Calculated properties

WSSe (P-6m2), P-6m2 order with 35% unlike pairs by PBE+D3(BJ) => calculated band gap 0.28 eV; vs expt.: WSSe (P3m1): optical gap 1.9 eV (film, 1 layer, 0 K, photoluminescence)
ordered AlAs₀.₇₅Sb₀.₂₅ (R3m, rhombohedral), +2% biaxial strain in the (0001) plane, other dimensions held by DFT (PBE) => lowest optical phonon at the zone centre (negative if imaginary) 49.59 cm⁻¹
SrSn₃O₄, 2D form by HSE06@PBE (remark: doubtful) => ionization energy 3.86 eV
Zn₆SSe₅ (Cm, monoclinic) by PBE0 => calculated band gap 3.06 eV
TiPtSe4 (P2/m), on the lattice of ZrPtSe4 by PBE+D3(BJ) (remark: doubtful) => density of states within about 0.2 eV of the Fermi level 0.258 states/eV per atom
CaSnCuO₃ (P4mm, tetragonal) by DFT-LDA => density of states within about 0.4 eV of the Fermi level 0.274 states/eV per atom
B1 aluminum nitride by DFT (PBEsol) => transverse speed of sound in a polycrystal 7.452 km/s, elastic Debye temperature 1206 K; vs expt.: AlN (P63mc): transverse speed of sound 6280 m/s (ceramic); AlN (wurtzite, P63mc): Debye temperature 1150 K
HfTaTi2Si4 (Pmmm) by DFT-LDA => density of states within about 0.2 eV of the Fermi level 0.559 states/eV per atom